* NaBaCeAsO6 in F-43m, -3% biaxial strain in the (001) plane: GGA-PBEsol (remark: without LO-TO splitting) top zone-centre optical mode 828 cm⁻¹
* RuFeTe2Se2 in P2/m, No. 10, +1% biaxial strain parallel to (100): PET-OMat-S (machine-learned potential) (remark: without LO-TO splitting) top zone-centre optical mode 279 cm⁻¹
* Ti4GeCSn2 in Pm, No. 6: PET-OMat-S (machine-learned potential) (remark: without LO-TO splitting) top zone-centre optical mode 564 cm⁻¹
* matlockite-type BaFBr in P4/nmm: CHGNet 0.3.0 (machine-learned potential) (remark: without LO-TO splitting) top zone-centre optical mode 231 cm⁻¹
* Li2AuGa in F-43m, No. 216, under 15 GPa pressure: PET-OMAD-S (machine-learned potential) (remark: without LO-TO splitting) top zone-centre optical mode 482 cm⁻¹
* Na2LiF3 in P-3m1, No. 164, +1% biaxial strain parallel to (0001): PBEsol+D3(BJ) (remark: without LO-TO splitting) top zone-centre optical mode 528 cm⁻¹
* InAlAsN in Pmm2: GGA-PBE (remark: without LO-TO splitting) top zone-centre optical mode 694 cm⁻¹
* hcp Pt: optB86b-vdW (remark: without LO-TO splitting) top zone-centre optical mode 179 cm⁻¹
* H2CdO2, 2D form, ε_biax = -2% in plane: PET-OMat-S (machine-learned potential) (remark: without LO-TO splitting) top zone-centre optical mode 3798 cm⁻¹
* RbLaS2 in R-3m, -2% biaxial strain in the (0001) plane: PET-OMat-S (machine-learned potential) (remark: without LO-TO splitting) top zone-centre optical mode 243 cm⁻¹
* ScSbO4 in P-4m2: GGA-PBEsol (remark: without LO-TO splitting) top zone-centre optical mode 667 cm⁻¹
* ZrSnS4 in P2/m, No. 10, under 2 GPa pressure: DFT-LDA (remark: without LO-TO splitting) top zone-centre optical mode 342 cm⁻¹
* Ba4Zr3SnO12 in P4/mmm, No. 123, (001) biaxial strain, ε∥ = +2%, ε⊥ = 0: rigid-ion Morse (force field) (remark: without LO-TO splitting) top zone-centre optical mode 807 cm⁻¹
* Ga4SnO8 in C2/m, No. 12: MACE-MPA-0 (machine-learned potential) (remark: without LO-TO splitting) top zone-centre optical mode 708 cm⁻¹
* HgZnSTe in P3m1, No. 156: MACE-MPA-0 (machine-learned potential) (remark: without LO-TO splitting) top zone-centre optical mode 239 cm⁻¹
* InGaTe2 in P-6m2, No. 187: MACE-MPA-0+D3(BJ) (machine-learned potential) (remark: without LO-TO splitting) top zone-centre optical mode 240 cm⁻¹
* In3P2As in Imm2: r²SCAN+D3(BJ)-ATM (remark: without LO-TO splitting) top zone-centre optical mode 332 cm⁻¹
* NbP in I4_1md, No. 109, +1.6% biaxial strain parallel to (001): GGA-PBEsol (remark: without LO-TO splitting) top zone-centre optical mode 386 cm⁻¹ [experiment: unstrained NbP (non-centrosymmetric body-centred tetragonal (NbAs type), I41md): highest zone-centre phonon = 389.2 cm⁻¹ (single crystal, 300 K, polarized micro-Raman)]
* ScPO4 in I-4, No. 82: r²SCAN (remark: without LO-TO splitting) top zone-centre optical mode 1104 cm⁻¹
* SbGa2P2As in Imm2: PET-OMAD-S (machine-learned potential) (remark: without LO-TO splitting) top zone-centre optical mode 375 cm⁻¹
* PbTiO3 in Amm2, No. 38: GGA-PBEsol (remark: without LO-TO splitting) top zone-centre optical mode 577 cm⁻¹ [experiment: PbTiO3 (tetragonal perovskite, P4mm): highest zone-centre phonon = 626.8 cm⁻¹ (ceramic, 300 K, unpolarised Raman)]
* SnSiO4 in Cmmm, No. 65, +1.6% biaxial strain parallel to (001): DFT-LDA (remark: without LO-TO splitting) top zone-centre optical mode 814 cm⁻¹
* Mg2PbZnTe4 in R3m, No. 160: MACE-MPA-0 (machine-learned potential) (remark: without LO-TO splitting) top zone-centre optical mode 248 cm⁻¹
* ZrBeSi in P6_3/mmc, No. 194, +0.75% biaxial strain parallel to (10-10): r²SCAN (remark: without LO-TO splitting) top zone-centre optical mode 674 cm⁻¹